First-principles data

[DFT (LDA)] Ag2MnSiSSe3 in Cm (remark: doubtful: it includes the strain energy of another functional's geometry): formation energy per atom = -0.18 eV atom⁻¹
[r2SCAN+D3(BJ)-ATM] C3H5N9 in P-1, +1.5% biaxial strain in the (001) plane: V/N = 9.8 Å³ per atom [lab value: unstrained C3H5N9 (P-1): volume = 9.92 Å³/atom (150 K, diffraction)]
[GW (G0W0@HSE06)] PbSiO4 in F-43m: calculated direct gap E_g,dir = 4.495 eV
[MACE-MPA-0+D3(BJ) (machine-learned potential)] C10H22Cl4Se2Sn in C2/c: V/N = 12.7 Å³ per atom [lab value: volume = 11.67 Å³/atom (120 K, diffraction)]
[hybrid DFT (HSE06)] zinc-blende ZnPo: calculated VBM–CBM gap = 0.41 eV
[vdW-DF3-opt2] InGaZnO4 (IGZO) in R3m, +3% equibiaxial strain in (11-20): average electron effective mass = 0.17 m_0 [lab value: unstrained InGaZnO4 (R-3m): electron mass = 0.2 m_e (Seebeck coefficient against carrier density)]
[TM] MgGeN2 in R-3m, +1% uniaxial strain along [1-100], other dimensions held: calculated direct gap E_g,dir = 2.989 eV [lab value: MgGeN2 (Pna21): band gap = 4.28 eV (film, optical transmittance)]
[DFT-PBEsol] BaGd2NiO5 in Immm: formation energy per atom = -2.77 eV atom⁻¹
[OFR2] Nb2VPt in P42/mmc, magnetic ordering: ferromagnetic: net magnetization = 0.19 μ_B/atom
[PET-MAD-S 1.6 (machine-learned potential)] BaZnCd6 in P4/mmm, +1% equibiaxial strain in (110): total energy per atom referenced to zero strain = 0.989 meV/atom, average of the two in-plane principal stresses (tension taken as positive) = 0.599 GPa
[SevenNet-0 (machine-learned potential)] W4GaTe4Se4 in F-43m (remark: without LO-TO splitting): highest Γ-point phonon frequency = 265 cm-1
[rVV10+U] NpO2 in Fm-3m: V/N = 14.0 Å³ per atom [lab value: volume = 13.37 Å³/atom (diffraction)]